Simulation summary

alpha-BaCu2Se2, biaxially strained by +2.4% in the (001) plane
functional: evGW0@r²SCAN
calculated band-gap energy: 1.3 eV
expt.: unstrained BaCu2Se2 (Pnma): band gap = 1.63 eV (diffuse reflectance)

C3H3IN2O3 (space group P21/m)
functional: HSE06+D3(BJ)
calculated band-gap energy: 3.9 eV

YHBrI (space group P-3m1)
functional: GW (G0W0 from HSE06)
calculated band-gap energy: 5.0 eV

V4Pd5Pt3 (space group C2, #5)
functional: r²SCAN
calculated band-gap energy: 0.0 eV